| Formula | Symmetry | Case | Theory | Result | lab value |
|---|---|---|---|---|---|
| Cs2AgSbCl6 double perovskite | Fm-3m | +3% biaxial strain in the (001) plane | DFT (PBEsol) | ρ_calc 3.846 g/cc; mean nearest-neighbor separation 2.837 Å; shortest Cl–X distance (X in the first shell) 2.529 Å; longest Cl bond length in the first coordination shell 2.781 Å; out-of-plane strain normal to (001) -2.289 % | - |
| Sr2TiMnO6 | P4/mmm | P4/mmm configuration, 67% heteroatomic pairs | DFT-LDA | ρ_calc 5.661 g/cc; mean nearest-neighbor separation 2.039 Å | - |
| Ga2AlN2Sb | Cm | - | DFT (PBE) | ρ_calc 5.513 g/cc; mean nearest-neighbor separation 2.096 Å; lattice parameter a 12.67 Å; lattice constant b 3.210 Å; c-axis length 5.067 Å; interaxial angle β in the conventional cell 112.4 deg | - |
| Sr2NbAuO6 | Fm-3m | - | DFT (PBE) | ρ_calc 6.620 g/cc; mean nearest-neighbor separation 2.181 Å; lattice parameter a 8.257 Å; ⟨d⟩ from the Au site to its 6 NNs 2.156 Å | - |
| CuAu-ordered Ga2PAs | P-4m2 | - | DFT (r2SCAN) | ρ_calc 4.747 g/cc; mean nearest-neighbor separation 2.393 Å; lattice parameter a 3.930 Å; c-axis length 5.557 Å; ⟨d⟩ from the Ga site to its 4 NNs 2.407 Å | - |
| ordered Sc0.6Al0.4N | R-3m | - | DFT (PBE) | ρ_calc 4.170 g/cc; mean nearest-neighbor separation 2.156 Å; lattice parameter a 3.086 Å; c-axis length 37.49 Å; ⟨d⟩ from the Al site to its 6 NNs 2.112 Å | - |
| Sn2Ge3Pb3 | P3m1 | - | DFT (r2SCAN) | ρ_calc 6.819 g/cc; mean nearest-neighbor separation 2.726 Å; lattice parameter a 4.505 Å; c-axis length 14.92 Å; ⟨d⟩ from the Pb site to its 4 NNs 2.835 Å | - |
| Hf2ZrCN2 | C2/m | C2/m ordering | DFT (PBEsol) | ρ_calc 11.45 g/cc; mean nearest-neighbor separation 2.249 Å; lattice parameter a 5.577 Å; lattice constant b 9.662 Å; c-axis length 5.578 Å; interaxial angle β in the conventional cell 109.5 deg | - |
| VSiC2 | P3m1 | - | DFT (PBEsol) | ρ_calc 3.934 g/cc; mean nearest-neighbor separation 1.902 Å; lattice parameter a 3.098 Å; c-axis length 5.233 Å; ⟨d⟩ from the V site to its 4 NNs 1.953 Å | - |
| BaAl2ZrSe6 | I-42m | - | DFT (PBE) | ρ_calc 5.256 g/cc; mean nearest-neighbor separation 2.655 Å; lattice parameter a 6.792 Å; c-axis length 10.36 Å; mean radius of the first coordination shell around the selenium site 2.605 Å | - |
| MgSnO2 | Pm | - | DFT (PBE) | ρ_calc 4.510 g/cc; mean nearest-neighbor separation 2.035 Å; lattice parameter a 7.025 Å; lattice constant b 3.336 Å; c-axis length 11.01 Å; interaxial angle β in the conventional cell 92.15 deg | - |
| AgBiS2 | Amm2 | - | DFT (PBEsol) | ρ_calc 7.206 g/cc; mean nearest-neighbor separation 2.619 Å; lattice parameter a 3.865 Å; lattice constant b 3.656 Å; c-axis length 12.43 Å; ⟨d⟩ from the Ag site to its 5 NNs 2.675 Å | AgBiS2 (matildite, P-3m1): density = 6.9 g/cm³ (measured density) |
| NaInB2C2 | P-3m1 | - | DFT (PBEsol) | ρ_calc 4.687 g/cc; mean nearest-neighbor separation 1.996 Å; lattice parameter a 2.820 Å; c-axis length 9.435 Å; ⟨d⟩ from the Na site to its 12 NNs 2.652 Å | - |
| Hg3Se2Te | P-3m1 | - | DFT (r2SCAN) | ρ_calc 9.725 g/cc; mean nearest-neighbor separation 2.908 Å; lattice parameter a 4.138 Å; c-axis length 10.22 Å; ⟨d⟩ from the Hg site to its 6 NNs 2.935 Å | - |
| ordered Nb3In0.5Ga0.5 | Pm-3 | - | DFT (PBEsol) | ρ_calc 8.822 g/cc; mean nearest-neighbor separation 2.615 Å; lattice parameter a 5.188 Å; ⟨d⟩ from the Ga site to its 12 NNs 2.884 Å | - |
| Ir2Cu | I4/mcm | - | DFT (PBEsol) | ρ_calc 18.42 g/cc; mean nearest-neighbor separation 2.391 Å; lattice parameter a 6.113 Å; c-axis length 4.324 Å; ⟨d⟩ from the Ir site to its 5 NNs 2.566 Å | - |
| WS3 | Cmcm | - | DFT (r2SCAN) | ρ_calc 3.086 g/cc; mean nearest-neighbor separation 2.157 Å; lattice parameter a 8.290 Å; lattice constant b 9.607 Å; c-axis length 7.568 Å; mean radius of the first coordination shell around the sulfur site 2.193 Å | - |
| rock-salt HfC | Fm-3m | - | DFT (PBEsol) | ρ_calc 12.92 g/cc; mean nearest-neighbor separation 2.305 Å; lattice parameter a 4.609 Å; ⟨d⟩ from the Hf site to its 6 NNs 2.305 Å | density = 12.67 g/cm³ (rock salt, theoretical density), a = 4.638 Å |
| Ge4S6TeSe | Pm | - | PBE+D3(BJ) | ρ_calc 4.572 g/cc; mean nearest-neighbor separation 2.449 Å; lattice parameter a 6.101 Å; lattice constant b 3.429 Å; c-axis length 11.97 Å; interaxial angle β in the conventional cell 91.50 deg | - |
| FeVO4 | F222 | - | DFT (PBE) | ρ_calc 4.260 g/cc; mean nearest-neighbor separation 1.890 Å; lattice parameter a 5.218 Å; lattice constant b 5.219 Å; c-axis length 9.778 Å; ⟨d⟩ from the V site to its 6 NNs 1.882 Å | FeVO4 (P-1): density = 3.68 g/cm³ |
| CaPbZr2O6 | P4/mmm | - | DFT (PBEsol) | ρ_calc 6.235 g/cc; mean nearest-neighbor separation 2.228 Å; lattice parameter a 5.829 Å; c-axis length 4.121 Å; ⟨d⟩ from the Zr site to its 6 NNs 2.061 Å | - |
| PbCd2S3 | Imm2 | - | DFT (PBEsol) | ρ_calc 5.309 g/cc; mean nearest-neighbor separation 2.562 Å; lattice parameter a 4.184 Å; lattice constant b 13.12 Å; c-axis length 6.018 Å; ⟨d⟩ from the S site to its 4 NNs 2.625 Å | - |
| LaZrTaO6 | P312 | - | DFT (PBE) | ρ_calc 6.381 g/cc; mean nearest-neighbor separation 2.071 Å; lattice parameter a 5.444 Å; c-axis length 5.142 Å; ⟨d⟩ from the Zr site to its 6 NNs 2.106 Å | - |
| ordered InP0.25As0.75 | Amm2 | - | DFT (PBE) | ρ_calc 5.149 g/cc; mean nearest-neighbor separation 2.634 Å; lattice parameter a 4.336 Å; lattice constant b 8.678 Å; c-axis length 12.26 Å; ⟨d⟩ from the In site to its 4 NNs 2.656 Å | - |